DFT results

Calculations on Zr2TiSe3Te3 [P3m1] with MS-PBEl yield a reflectance at 589 nm of 36.70 %, a refractive index at 589 nm of 3.152, an extinction coefficient at 589 nm of 1.637, a refractive index at 193 nm of 1.673 and an extinction coefficient at 193 nm of 1.610.
With rVV10, we obtain for C<sub>12</sub>H<sub>9</sub>NOS<sub>2</sub> [P2<sub>1</sub>/c, monoclinic] (at a pressure of 1 GPa) (remark: doubtful: the cell isn't fully relaxed) a theoretical band gap of 2.4 eV.
With MACE-MPA-0 (machine-learned potential), we obtain for BaLaZnNbO<sub>6</sub> [P1, triclinic] (uniaxially strained by -1% along [001]) a volume of 14 Å³ per atom.
Calculations on ordered Sn<sub>1.5</sub>SiGe<sub>0.5</sub>N<sub>4</sub> [Cm, monoclinic] with GW (G0W0 from r2SCAN) yield a theoretical band gap of 2.3 eV.
With PET-OMat-S (machine-learned potential), we obtain for GdAu2Li [Fm-3m] an elastic constant C11 of 70.52 GPa, an elastic constant C12 of 59.01 GPa and an elastic constant C44 of -17.41 GPa.
Calculations on Au<sub>3</sub>AsS<sub>4</sub> [I-42m, tetragonal] with LDA yield a density of states within about 0.2 eV of the Fermi level of 0.199 states/eV per atom.
With mBEEF, we obtain for ordered Sc<sub>0.625</sub>Ga<sub>0.375</sub>N [Cmm2, orthorhombic] (remark: doubtful: it includes the strain energy of another functional's geometry) a formation energy of -1.3 eV per atom.
With HSE06, we obtain for γ-TiAl [P4/mmm, tetragonal] (uniaxially strained by +0.5% along [001]) a volume of 16 Å³ per atom.
With mBEEF, we obtain for La<sub>6</sub>SbBi<sub>5</sub> [C2/m, monoclinic] a theoretical band gap of 0.0 eV.
With BEEF-vdW, we obtain for Sc2GeTe [P63/mmc] a theoretical band gap of 0.0 eV.
With r²SCAN, we obtain for La<sub>2</sub>MnFe<sub>3</sub>As<sub>4</sub> [P-4m2, tetragonal] (remark: not the ground state) a density of 7.236 g/cm³, a mean distance to the nearest neighbour of 2.596 Å, a lattice constant a of 4.272 Å, a lattice constant c of 10.06 Å and a mean distance from the Fe site to its first shell of neighbours of 2.468 Å.
Calculations on HfC<sub>12</sub> [Fm-3m, cubic] (in the HfB<sub>12</sub> lattice) with r²SCAN yield a density of states within about 0.4 eV of the Fermi level of 0.391 states/eV per atom.
With HSE06, we obtain for Fr2AsOF5 [I4mm] (-0.8% uniaxial strain along [110]) a theoretical smallest direct gap of 5.264 eV.
With HSE06, we obtain for ordered Cd<sub>2</sub>SnS<sub>0.5</sub>Te<sub>2.5</sub> [P3m1, trigonal] (in the Pb<sub>4</sub>Sn<sub>2</sub>STe<sub>5</sub> lattice) a density of states within about 0.4 eV of the Fermi level of 0.109 states/eV per atom.
Calculations on MnCo2Al [Fm-3m] (+1.6% biaxial strain in the (110) plane) with PBEsol yield a density of 7.298 g/cm³, a mean distance to the nearest neighbour of 2.432 Å, a shortest distance from Al to its first shell of neighbours of 2.434 Å, a longest distance from Al to its first shell of neighbours of 2.473 Å and a strain normal to the (110) plane of -0.962 %.
With HSE06, we obtain for Fe2Te3O12 [P21/c] (remark: not the ground state) a volume of 16 Å³ per atom.
Calculations on ordered In<sub>0.25</sub>Al<sub>0.75</sub>As<sub>0.5</sub>P<sub>0.5</sub> [Pm, monoclinic] (in the GaAl<sub>3</sub>As<sub>2</sub>P<sub>2</sub> lattice) with HSE06@PBE yield a theoretical band gap of 2.1 eV.
With PBEsol, we obtain for CoNb2Si2 [C2/m] a density of states within about 0.2 eV of the Fermi level of 0.551 states/eV per atom.
Calculations on Cu2ZnGeSe4 [Pmn21] with PET-OMat-S (machine-learned potential) yield a volume of 23 Å³ per atom. Experimentally, Cu2ZnGeSe4 (I-42m) has a volume of 21.73 Å³/atom (diffraction).
Calculations on Rh<sub>2</sub>FeSe<sub>6</sub> [C2/m, monoclinic] with PBEsol yield a formation energy of -0.4 eV per atom.
Calculations on Cu<sub>2</sub>Co<sub>3</sub>In<sub>3</sub> [P-62m, hexagonal] with PBEsol yield a volume of 15 Å³ per atom.
Calculations on Ti<sub>5</sub>Mo<sub>4</sub>Ru [P4/mmm, tetragonal] with PBEsol (remark: without LO-TO splitting) yield a highest zone-center phonon of 322 cm⁻¹.
With PET-OMat-S+D3(BJ) (machine-learned potential), we obtain for C3H9In [P42/n] (at 3 GPa) a volume of 8 Å³ per atom. In experiments on C3H9In (P42/n) at ambient pressure, the volume is 10.27 Å³/atom (100 K, diffraction).
With PBEsol, we obtain for Ru<sub>3</sub>NiAl<sub>4</sub> [Cmmm, orthorhombic] a density of states within about 0.2 eV of the Fermi level of 0.530 states/eV per atom.